First-principles data

* Ge3N4 (space group P31c), -2.4% biaxial strain in the (0001) plane, other dimensions held: r2SCAN (remark: without LO-TO splitting) highest-frequency Γ mode without LO–TO splitting 946 cm-1 [observed: unstrained Ge3N4 (Fd-3m): highest zone-centre phonon = 854 cm⁻¹ (polycrystal, Raman)]
* rhombohedral KNbO$_{3}$ (space group R$\bar{3}$, no. 148): PBEsol mean atomic volume 15.0 Å³ per atom [observed: KNbO3 (P4mm): volume = 12.98 Å³/atom (diffraction)]
* α-quartz-type BeF$_{2}$, +1.5% (0001) biaxial strain: MACE-MPA-0+D3(BJ) (machine-learned potential) minimum optical phonon frequency ω$_{min}$ at the Γ point (imaginary modes negative) 87.23 cm-1
* TiSiC2 (space group R3m), -0.8% uniaxial strain along [0001]: PBE mean atomic volume 11.8 Å³ per atom
* CsGaS$_{2}$-mC16, -2.4% (001) biaxial strain: PBE mean atomic volume 32.0 Å³ per atom [observed: unstrained CsGaS2 (C2/c): volume = 30.83 Å³/atom (diffraction)]
* tetragonal YLuAl₂O₆ (yttrium lutetium aluminum oxide) (space group I4̄2m): PBEsol calculated energy gap 3.70 eV
* rhombohedral InGa$_{2}$Al$_{2}$P$_{5}$ (space group R3m, no. 160): PET-OMat-S (machine-learned potential) mean atomic volume 21.9 Å³ per atom
* Ti4Al2CN (space group P-3m1), -1.5% uniaxial strain along [1-100], other dimensions held: PET-OMAD-S (machine-learned potential) elastic strain energy 2.464 meV per atom, uniaxial stress (tension positive) -4.045 GPa
* tetragonal NaLaZr$_{2}$O$_{6}$ (space group P4/mmm, no. 123): PBEsol formation energy -3.23 eV per atom
* WSSe (space group P3m1): PBE+D3(BJ) hole conductivity effective mass (directional harmonic mean) 0.730 m0
* dhcp Pd: PBEsol θ$_{D}$^el 267.5 K [observed: Pd (Fm-3m): Debye temperature = 283 K (calorimetric, low-temperature specific heat)]
* WMoS4 (space group P-6m2), -1% uniaxial strain along [11-20]: GFN1-xTB (tight binding) (remark: doubtful: it relaxed to a cell whose proportions differ from the given one's by over 8%) calculated energy gap 1.01 eV [observed: unstrained WMoS4 (alloy, P63/mmc): band gap = 1.4 eV (photoluminescence at ambient conditions)]
* hcp Hf: PBE density of states within about 0.2 eV of the Fermi energy 0.801 states/eV per atom
* BiVSe4 (space group Cm), at 1 GPa: PBE+D3(BJ) magnetic moment per atom 0.04 μB per atom
* Ga5AlSb6 (space group Cm): PBE mean atomic volume 30.1 Å³ per atom
* Bi2Os2O7 (space group Fd-3m), +1.5% biaxial strain in the (001) plane, other dimensions held: SevenNet-l3i5 (machine-learned potential) elastic strain energy 7.063 meV per atom, average in-plane stress (tensile positive) 5.643 GPa